Calculated properties

At the PET-OMAD-S (machine-learned potential) level, Cu2 Nb3 S6 Te1 (space group Amm2) shows a volume of 18.3 Å³ per atom.
According to PET-OMAD-S+D3(BJ) (machine-learned potential), cubic CaTiO3 (space group Pm-3m) has a volume of 11.1 Å³ per atom. As measured, CaTiO3 (Pnma) has a volume of 11.18 Å³/atom (298 K, diffraction).